DFT results

| Compound | Symmetry | System | Theory | Result | experimental value |
|---|---|---|---|---|---|
| FeCoCl$_3$I | P1, No. 1 | lattice parameters set to CuCoCl$_3$I values | GGA-PBEsol | magnetic moment 1.2 μB/atom | - |
| tetragonal zinc orthotitanate | - | +1.5% (001) biaxial strain | rigid-ion Morse (force field) | energy relative to the unstrained cell 2.971 meV/atom; mean in-plane stress, positive in tension 2.953 GPa | - |
| La2NiO4 | Cmce | - | HSE | largest spin moment on one atom 1.719 μB | ordered moment 1.7 μB (for Ni, roughly, by neutron diffraction) |
| TiRh | P4/mmm | +2% biaxial strain in the (001) plane, other dimensions held | HSEsol | calculated band gap 0.0 eV | unstrained TiRh (phase not stated): band gap 0 eV (a metal, no gap) |
| BaZn$_2$Si | P6$_3$/mmc, No. 194 | - | GGA-PBEsol | density of states within about 0.2 eV of the Fermi level 0.542 states/eV per atom; shear modulus (Hill average) 19.52 GPa; Young's modulus (Hill average) 51.76 GPa; energy relative to the R3m structure 18.61 meV/atom; Poisson's ratio (Hill average) 0.326; longitudinal speed of sound in a polycrystal 3.727 km/s | - |
| ReW$_3$O$_{12}$ | Im$\bar{3}$m, No. 229 | - | GGA-PBEsol | longitudinal speed of sound in a polycrystal 7.739 km/s; transverse speed of sound in a polycrystal 4.299 km/s; elastic Debye temperature 597.7 K | - |
| Tl$_2$PdF$_3$Br | Amm2, No. 38 | +2.25% shear deformation between [001] and [100] | HSE | calculated smallest direct gap 2.933 eV; energy relative to the unstrained cell 0.131 meV/atom; shear stress 0.079 GPa | - |
| TaNi$_6$As | P4/mmm, No. 123 | - | PBEsol+DMFT | largest lasting moment of a d shell in the paramagnet 0.138 μB; largest instantaneous moment of a d shell 1.031 μB; mass enhancement of the quasiparticles 1.384 | - |
| Rb$_3$TcO$_4$ | I$\bar{4}$2m, No. 121 | -1% uniaxial deformation along [100] | GGA-PBEsol | electron effective mass 1.46 m_e | - |
| γ-Nb4N3 | I4/mmm | - | r²SCAN | density of states within about 0.2 eV of the Fermi level 0.363 states/eV per atom | - |
| LiScTaCoCu$_2$Al$_3$ | Pm, No. 6 | +1.6% (001) biaxial strain | PET-MAD-S 1.6 (machine-learned potential) | energy relative to the unstrained cell 3.712 meV/atom; mean in-plane stress, positive in tension 2.395 GPa | - |
| Sc$_3$CuAu | P2/m, No. 10 | - | GGA-PBEsol | formation energy -0.3 eV/atom | - |